According to PET-MAD-S 1.6 (machine-learned potential), ordered Si0.5Ge0.5 (Pmma) (+1.2% (100) biaxial strain) (remark: without LO-TO splitting) has a maximum zone-center phonon frequency (no LO-TO splitting) of 475 cm^-1. As measured, Si0.5Ge0.5 (diamond-type random alloy, Fd-3m) has a highest zone-centre phonon of 490 cm⁻¹ (film, 300 K, Raman scattering).